DFT results

Crystal & Symmetry & Case & Method & Computed bandgap [eV] & experiment \\
\hline
MgCd3Zn2Te6 & P3m1 & - & DFT-HSE06 & 1.74 & - \\
alpha-PbO2-type GeO2 & Pbcn & -2% biaxial strain in the (010) plane & r²SCANh & 4.11 & unstrained GeO2 (rutile, P42/mnm): band gap 4.68 eV (10 K, optical absorption) \\
TiV$_2$S$_6$ & P$\bar{3}$1m & - & DFT-HSE06 & 0.00 & - \\
LuScGa$_2$O$_6$ & P$\bar{3}$ & - & DD-RSH-CAM & 5.82 & - \\
TaNb$_2$Ni$_2$Al$_7$ & Cm & -3% uniaxial strain along [010] & DFT-HSE06 & 0.00 & - \\
Al$_4$SiC$_4$ & P6$_3$mc & +1% uniaxial strain along [0001] & DFT-PBEsol & 0.98 & unstrained Al4SiC4 (hexagonal, P63mc): band gap 2.4 eV (single crystal, UV-Vis-NIR transmittance) \\
Ba4AsO6 & R-3c & - & DFT-r2SCAN & 0.00 & - \\
WCu$_8$ & I4/mmm & - & HSE12 & 0.00 & - \\